Calculated properties

Zr₃Sc [P6̄m2]
functional: hybrid DFT (HSE06)
average volume per atom: 23.8 Å³/atom

AlSn₂MgSr [I4̄m2]
functional: DFT (r2SCAN)
ρ0λ along c: 13.35 10⁻¹⁶ Ω m²

NaAlSi [P-6m2]
functional: DFT (PBEsol)
remark: without LO-TO splitting
highest phonon wavenumber at q = 0 (without LO–TO splitting): 458 cm-1

Ga₂CuAsS₂ [I4̄m2], -1% uniaxial strain parallel to [100]
functional: rSCAN
calculated bandgap energy: 0.37 eV

Cd2Hg3S3Se2 [Imm2]
functional: PET-OMat-S (machine-learned potential)
min. optical phonon freq. at Γ (imag. as negative): 23.14 cm-1

SnAlMn [I4mm]
functional: BEEF-vdW
remark: without LO-TO splitting
highest phonon wavenumber at q = 0 (without LO–TO splitting): 355 cm-1

cubic BaTiO3 [Pm-3m]
functional: DFT (r2SCAN)
average volume per atom: 12.7 Å³/atom
lab value: volume = 12.89 Å³/atom (diffraction)

MnCaF₆ [R3̄]
functional: optB88-vdW+U+SOC
maximum spin magnetic moment on a single atom: 2.850 μ_B
maximum absolute site-resolved orbital moment m_orb: 0.024 μ_B

CsK3Cl4 [Cmmm], +4.5% biaxial strain in the (010) plane
functional: DFT (r2SCAN)
average volume per atom: 36.9 Å³/atom

Au₉Pt₂Ni [C2/m], +3% biaxial strain in (001), no Poisson relaxation
functional: EAM (force field)
remark: without LO-TO splitting
highest phonon wavenumber at q = 0 (without LO–TO splitting): 165 cm-1

SnS (tin monosulfide) [Cmc2₁], biaxial ε∥ = -3%, (001) plane
functional: MS0
calculated bandgap energy: 1.09 eV
lab value: unstrained SnS (orthorhombic, Pnma): band gap = 1.08 eV

MgCd2HgS2Se2 [Pm]
functional: DFT (PBEsol)
E_form: -0.67 eV per atom

ScAg₅F₈ [C2/m]
functional: DFT-LDA
remark: doubtful
harmonic mean of the directional hole effective masses: 2.914 m₀

Ni4BC [P4/mmm]
functional: PBEsol+DMFT
largest paramagnetic-state d-shell local moment at long times: 0.029 μ_B
instantaneous d-shell moment (maximum over sites): 1.062 μ_B
quasiparticle mass renormalisation: 1.216

NiPtAg2O4 [P2/m], -1.5% uniaxial strain along [010]
functional: DFT (r2SCAN)
min. optical phonon freq. at Γ (imag. as negative): 11.63 cm-1

AlLa₃ [Pm3̄m]
functional: mBEEF
average volume per atom: 30.3 Å³/atom

Al₃Cu₂Ti [P4/mmm]
functional: DFT (PBEsol)
resistivity ρ at 300 K: 19.6 uOhm cm

Ba2SrCaSe4 [P2/m]
functional: DFT (PBEsol)
remark: without LO-TO splitting
highest phonon wavenumber at q = 0 (without LO–TO splitting): 185 cm-1

ordered Sn₀.₈₇₅Ge₀.₁₂₅ [Cm]
functional: DFT (PBEsol)
average volume per atom: 33.3 Å³/atom

AlGaZnS₄ [I4̄]
functional: MS-PBEl
remark: doubtful: it includes the strain energy of another functional's geometry
E_form: -0.86 eV per atom

BiRb₂KF₆ [R3]
functional: SCAN+rVV10
remark: doubtful: the cell and its end members may not have kept one structure
alloy formation enthalpy from the R3 parent compounds Rb₃BiF₆ and K₃BiF₆: 4.706 meV atom⁻¹

ZnBeS₂ [P3m1], -3% uniaxial strain parallel to [11̄00]
functional: hybrid DFT (HSE06)
calculated direct band gap: 4.209 eV

BiSbSeTe₂ [P2/m], -0.75% uniaxial strain parallel to [010]
functional: PET-OMAD-S+D3(BJ) (machine-learned potential)
average volume per atom: 28.9 Å³/atom

InAl₇Cu₂Ag₂ [Fmm2]
functional: hybrid DFT (HSE06)
average volume per atom: 17.9 Å³/atom

Mn5SbAs4 [Immm]
functional: AM05
total magnetic moment per atom: 1.89 μ_B/atom

MoSTe [F-43m]
functional: PET-OMAD-S (machine-learned potential)
min. optical phonon freq. at Γ (imag. as negative): 69.08 cm-1

WB₄ (tungsten tetraboride) [P6₃/mmc]
functional: PET-OMAD-S (machine-learned potential)
elastic modulus C44: 152.4 GPa
Hill-averaged Poisson ratio: 0.228
longitudinal wave velocity of the polycrystalline aggregate: 7.439 km s⁻¹
S-wave velocity of the polycrystalline material: 4.417 km s⁻¹
θD from the mean sound velocity: 722.6 K

SrPb3S4 [R-3m]
functional: hybrid DFT (HSE06)
calculated direct band gap: 1.462 eV

InSbSeTe₂ [C2/m]
functional: r2SCAN+D3(BJ)
remark: without LO-TO splitting
highest phonon wavenumber at q = 0 (without LO–TO splitting): 186 cm-1

AlTi₂N [P6₃/mmc], -1% uniaxial strain parallel to [11̄00]
functional: hybrid DFT (HSE06)
average volume per atom: 12.8 Å³/atom

Ga₃AlAsSb₃ [Pmm2]
functional: DFT (PBEsol)
average volume per atom: 27.1 Å³/atom

AgLaMg₂ [F4̄3m]
functional: DFT (PBEsol)
K0: 51 GPa